{"formula": "NaBiS2", "sg": "P41212", "case": "(101) surface", "xc": "r²SCAN", "surface energy [J/m²]": 0.4}
{"formula": "CsB3H", "sg": "I4/mmm, tetragonal", "xc": "GGA-PBEsol", "bulk modulus [GPa]": 32}
{"formula": "lanthanum lutetium titanium oxide LaLuTiO5", "sg": "P21/c, monoclinic", "xc": "HSE", "theoretical least direct gap [eV]": 5.48, "density [g/cm³]": 6.44, "energy above competing phases [meV/atom]": 68}
{"formula": "barium zirconium arsenide Ba4ZrAs4", "sg": "P42/nmc, tetragonal", "xc": "r2SCAN+rVV10", "density [g/cm³]": 4.93, "energy above competing phases [meV/atom]": 3, "cohesive energy [eV/atom]": 4.37}
{"formula": "cesium lead tin telluride Cs2PbSnTe4", "sg": "P-1, triclinic", "xc": "r2SCAN+rVV10", "theoretical band gap [eV]": 1.4}
{"formula": "gadolinium aluminum oxide Gd3AlO6", "sg": "Cmc21, orthorhombic", "xc": "PBEsol, at the excited state's structure", "depth of Ce³⁺'s 5d level below the conduction band [eV]": 0.59}
{"formula": "NiCu12Ga3 intermetallic", "sg": "Im-3m, cubic", "xc": "r2SCAN-L", "energy of formation [eV per atom]": 0.0}
{"formula": "Li2CdSiSe4", "sg": "P21, monoclinic", "xc": "HSE", "theoretical band gap [eV]": 3.4}
{"formula": "iron tellurate (Fe2TeO6)", "sg": "P321, trigonal", "xc": "r2SCAN+rVV10", "volume [Å³ per atom]": 11, "measured": "Fe2TeO6 (P42/mnm): volume = 10.69 Å³/atom (diffraction)"}
{"formula": "Hf2W3Re intermetallic", "sg": "R-3m, rhombohedral", "case": "(11-20) slab", "xc": "r²SCAN", "surface energy [J/m²]": 3.3}
{"formula": "iridium platinum phosphide Ir3Pt5P3", "sg": "I41md, tetragonal", "case": "(112) slab", "xc": "GGA-PBEsol", "surface energy [J/m²]": 1.8}
{"formula": "Ag23InBAs7S32", "sg": "P1, triclinic", "xc": "r2SCANh", "volume [Å³ per atom]": 22}